DFT (r2SCAN) run on fluorite CaF2 finished: minimum Grüneisen parameter of zone-center modes above 50 cm⁻¹ = 1.57, mode Grüneisen parameter of the highest-frequency zone-center phonon = 1.57, pressure derivative of the highest zone-centre vibrational frequency = 5.75 cm⁻¹ per GPa, highest zone-centre vibrational wavenumber excluding the longitudinal-optical (LO) shift = 328 1/cm, pressure derivative of the highest Raman-active phonon frequency = 5.75 cm⁻¹ per GPa, bulk modulus K under hydrostatic loading = 90 GPa; vs observed: highest zone-centre phonon = 323 cm⁻¹ (fluorite, single crystal, 300 K, Raman spectroscopy)
DFT (r2SCAN) run on dolomite-type B2O6SnSr finished: minimum Grüneisen parameter of zone-center modes above 50 cm⁻¹ = -0.19, mode Grüneisen parameter of the highest-frequency zone-center phonon = 0.52, pressure derivative of the highest zone-centre vibrational frequency = 5.86 cm⁻¹ per GPa, highest zone-centre vibrational wavenumber excluding the longitudinal-optical (LO) shift = 1241 1/cm, pressure derivative of the highest Raman-active phonon frequency = 6.17 cm⁻¹ per GPa, bulk modulus K under hydrostatic loading = 110 GPa